Calculated properties

PBE0@PBE predicts that La₂YAl₃O₉ in Cmmm, orthorhombic (at 3 GPa) has a calculated smallest direct gap of 6.002 eV.
HSE06@PBE gives a sheet of InBr (indium(I) bromide) a calculated smallest direct gap of 3.101 eV.
RPBE gives SnO₂ (stannic oxide) in P6₃22, hexagonal a calculated smallest direct gap of 2.142 eV. In the lab, SnO2 (tetragonal, P42/mnm) shows a band gap of 3.6 eV.
WC gives gamma-germanium monotelluride in Pnma, orthorhombic a calculated smallest direct gap of 0.423 eV.
hybrid DFT (HSE06) gives MgInAlO4 in R3m a calculated smallest direct gap of 4.257 eV.
HSE06@PBE predicts that stishovite (SiO2) in P42/mnm has a calculated smallest direct gap of 7.150 eV. In experiments on it, the optical gap is 8.75 eV (single crystal, 290 K, optical absorption threshold).
DFT-PBEsol predicts that LuScO₃ (lutetium scandate) in R3m, rhombohedral (remark: doubtful) has a calculated smallest direct gap of 3.539 eV.
HSE06@PBE predicts that In2GaAl3N6 in Cm has a calculated smallest direct gap of 2.821 eV.